Simulation summary

When Be3N2 (P63/mmc) is measured, a = 2.841, c = 9.693 Å (diffraction) and the density is 2.71 g/cm³ (β, hexagonal, theoretical density). HSE06 predicts that hexagonal triberyllium dinitride has a unit cell dimension a of 2.828 Å, a c-axis length of 9.698 Å, a crystal density of 2.721 g/cc, an average nearest-neighbour interatomic distance of 1.680 Å and a smallest interatomic separation of 1.633 Å.
HISS predicts that Sn substituting for Ir in Sc6IrTe2 in P31m (1 in 6) has a density of electronic states g(E) within roughly 0.4 eV on either side of the Fermi level of 0.660 states/eV per atom.
PET-OMat-S (machine-learned potential) gives the (11$\bar{2}$0) face of La$_5$As$_4$Bi in #166 (thickness t = 4.4 Å) a specific surface energy of 0.8 J/m².
PBEsol predicts that La substituting for Mo in MoN in P3m1 (1 in 18) has a substitutional energy of 1.3 eV.
BEEF-vdW predicts that the $\mathrm{Ni_{Ru}}^{×}$ defect in Ni$_2$RuW in #123 (32-atom simulation cell, with respect to the elemental phases) (remark: doubtful: it includes the strain energy of another functional's geometry) has an E$_{form}$ of 0.3 eV.
PBEsol gives Al3PAs2 in P63mc an aggregate shear-wave velocity V$_S$ of 3.482 km s⁻¹ and an elastic-constant Debye temperature T$_D$ of 411.5 K.
r²SCAN+rVV10 predicts that the $\mathrm{Ti_{Ta}}^{×}$ defect (next to 12 Co, 2 Ta and 2 Ti) in Co$_8$NbTa$_2$Ti in #25 (24-atom simulation cell, with respect to the elemental phases) (remark: doubtful: it includes the strain energy of another functional's geometry) has an E$_{form}$ of -0.4 eV.
PBEsol+DMFT predicts that V$_2$Cu$_2$MgO$_8$ in #12 (remark: not the ground state) has a max. long-lived d moment (PM state) of 0.779 μB and a largest unscreened (instantaneous) d-shell local moment of 1.438 μB.
HSEsol predicts that Co$_8$W in #139 has a density of electronic states g(E) within roughly 0.2 eV on either side of the Fermi level of 0.493 states/eV per atom, a spin polarisation near the Fermi level of -0.71 % and a maximum atom-resolved spin moment of 1.839 μB.
r2SCAN predicts that the (110) face of Rh$_4$Ir in #87 (thickness t = 12.7 Å) has a density of electronic states g(E) within roughly 0.2 eV on either side of the Fermi level of 1.376 states/eV per atom.
HSE06 gives the (0001) surface of CsNa2Bi in P-3m1 (11.4 Å film) a specific surface energy of 0.0 J/m².
r2SCAN predicts that the $\mathrm{Sn_{Sb}}$ defect (site 1 of 2) in calcium pyroantimonate (Ca$_2$Sb$_2$O$_7$) in #74 (substituted fraction x = 1/8) has a total spin moment per cell of 1 μB and a maximum atom-resolved spin moment of 0.271 μB.
LDA predicts that Pb substituting for Al (site 6 of 7) in InAl7P2As6 in Pm (1 in 14) (remark: doubtful: it includes the strain energy of another functional's geometry) has a substitutional energy of 2.0 eV.
OFR2 predicts that a neutral Mo vacancy (site 1 of 2) in NbMo5Pt2 in P-4m2 (32-atom cell) has a density of electronic states g(E) within roughly 0.4 eV on either side of the Fermi level of 1.044 states/eV per atom.
HSE06 predicts that the (10$\bar{1}$0) face of SnPb$_3$S$_4$ in #166 (thickness t = 3.6 Å) has an electron affinity of 3.6 eV.
vdW-DF2 gives the $\mathrm{Cu_{S}}^{×}$ defect in a sheet of CrCu$_2$S$_4$ (28-site supercell) a total spin moment per cell of 1 μB and a maximum atom-resolved spin moment of 0.516 μB.